Computed values

compound; space group; system; measured; method; remark; result
AlCl3; -; sheet, +3% biaxial strain in its plane; -; PET-OMat-S (machine-learned potential); without LO-TO splitting; highest-frequency Γ mode without LO–TO splitting 450 cm⁻¹
Al3InN4; Pm-3m; -1% uniaxial strain along [110]; -; DFT-LDA; doubtful; hole eff. mass (directional harmonic avg.) 0.408 m₀
t-ZrO2; -; -; -; DFT (PBE); -; conduction-band effective mass 0.81 m₀
ordered Ga0.5Al0.5N; P3m1; +2% biaxial strain in the (11-20) plane; -; DFT (PBE); -; calculated E_gap 2.23 eV
InCr3Ga2O9; Cmcm; -; -; r2SCAN meta-GGA; -; maximum local spin moment 2.890 μB
TlGeI3; R3m; -; -; mBJ; -; hole eff. mass (directional harmonic avg.) 0.200 m₀
B3N2P; Imm2; +0.8% uniaxial strain along [100]; -; r2SCAN meta-GGA; -; conduction-band effective mass 0.33 m₀
LT-TiPtGe; -; -; -; DFT-LDA; without LO-TO splitting; highest-frequency Γ mode without LO–TO splitting 254 cm⁻¹
β-Ge3N4; P63/m; +0.5% biaxial strain in the (0001) plane; -; PET-OMAD-S (machine-learned potential); -; average volume per atom 12.5 Å^3/atom
WMoTeSe3; P1; +2% uniaxial strain along [001]; -; r2SCAN+rVV10; -; "a-axis lattice constant 3.347 Å; unit-cell edge length b 5.929 Å; lattice constant c 13.85 Å; crystallographic density Dx 8.024 g/cc; mean nearest-neighbour (NN) spacing 2.564 Å; minimum first-shell distance around Se 2.533 Å"
CuAl; Pm-3m; -; CuAl (η, C2/m): density = 5.31 g/cm³; DFT (PBEsol); -; "crystallographic density Dx 5.793 g/cc; mean nearest-neighbour (NN) spacing 2.564 Å; a-axis lattice constant 2.960 Å; average distance from the Cu site to its 8 nearest neighbors 2.564 Å"
Ti3WSi8; Cm; -; -; PET-OMat-S (machine-learned potential); without LO-TO splitting; highest-frequency Γ mode without LO–TO splitting 441 cm⁻¹
MnFe6Co; P4/mmm; P4/mmm order with 100% unlike pairs; -; r2SCAN+rVV10; -; net magnetic moment μ 2.65 μB per atom
V6SnSb; Pm-3; +2% biaxial strain in the (110) plane; -; DFT (PBE); -; "mean density of states in a window of roughly ±0.2 eV centred on EF 0.979 states/eV per atom; energy difference ΔE with respect to the unstrained lattice 8.178 meV per atom; average of the two in-plane principal stresses (tension taken as positive) 4.310 GPa"
Pd2AuAg; C2/m; at 10 GPa; -; vdW-DF-cx; -; calculated E_gap 0.00 eV
WMoS2Te2; P3m1; +4.5% shear strain between [1-100] and [0001]; -; PBE+D3(BJ); -; "mean nearest-neighbour (NN) spacing 2.538 Å; minimum first-shell distance around S 2.416 Å; first-shell S bond distance (max.) 2.443 Å"
ordered InP0.6As0.4; Cm; -; InP0.6As0.4 (alloy, F-43m): band gap = 0.93 eV (film, 4 K, photoluminescence); PBE0@PBE; -; calculated E_gap 1.38 eV
ZnSe; P63mc; on the lattice of ZnS; unstrained ZnSe (wurtzite, P63mc): band gap = 2.8 eV (300 K, direct); PBE+D3(BJ); -; calculated E_gap 2.04 eV
Ta3V; P2/m; +1.6% biaxial strain in the (001) plane; -; DFT (PBEsol); -; "a-axis lattice constant 2.848 Å; unit-cell edge length b 4.592 Å; lattice constant c 5.234 Å; crystallographic density Dx 14.65 g/cc; mean nearest-neighbour (NN) spacing 2.730 Å; minimum first-shell distance around Ta 2.718 Å"
hcp Zr; -; -; -; r2SCAN meta-GGA; -; "mean density of states in a window of roughly ±0.2 eV centred on EF 0.851 states/eV per atom; average Fermi velocity 3.756 10⁵ m/s"
cubic perovskite KNbO3; -; -; -; r2SCAN meta-GGA; -; calculated E_gap 1.88 eV
ReTiMo2Te8; Pmm2; -; -; rVV10; -; "mean density of states in a window of roughly ±0.4 eV centred on EF 0.604 states/eV per atom; spin polarization around the Fermi energy 2.55 %; maximum local spin moment 0.181 μB"
Pb2Bi2O5; P21/c; -; -; DFT (PBE); -; formation energy from the elements -1.09 eV/atom
WCS; C2/m; at 2.5 GPa; -; r2SCAN meta-GGA; -; average volume per atom 11.8 Å^3/atom
Co3NiAl4; R3; -; -; DFT (PBEsol); -; formation energy from the elements -0.48 eV/atom
WP2; Cmc21; -2.4% uniaxial strain along [100]; unstrained WP2 (Cmc21): band gap = 0 eV (a metal, no gap); PW91; -; calculated E_gap 0.00 eV
AlB5N3P3; Amm2; at 3 GPa; -; PBE+D3(BJ); doubtful; mean density of states in a window of roughly ±0.4 eV centred on EF 0.129 states/eV per atom
ZrCoP; F-43m; -; -; WC; -; "hole eff. mass (directional harmonic avg.) 1.212 m₀; Hill shear modulus 89.53 GPa; VRH-averaged elastic modulus E 230.8 GPa; elastic tensor component C11 317.1 GPa; elastic tensor component C12 115.1 GPa"
IrInP; F-43m; on the lattice of IrInAs; -; DFT (PBE); -; "mean density of states in a window of roughly ±0.2 eV centred on EF 0.571 states/eV per atom; average Fermi velocity 5.392 10⁵ m/s"
KBiTi2O6; Pmm2; at 7.5 GPa; K0.5Bi0.5TiO3 (alloy, P4mm) at ambient pressure: optical gap = 3.01 eV (ceramic, direct, UV-visible); optB88-vdW; -; calculated smallest valence-to-conduction band gap at the same k-point 2.693 eV
delta-MgB2H8; -; -; -; DFT-LDA; -; conduction-band effective mass 0.51 m₀
rhombohedral LaFeO3; -; spins alternating (0001) planes; -; DFT (PBE); doubtful: the result may have an error that comes from the set-up or the analysis; "a-axis lattice constant 5.596 Å; lattice constant c 13.78 Å"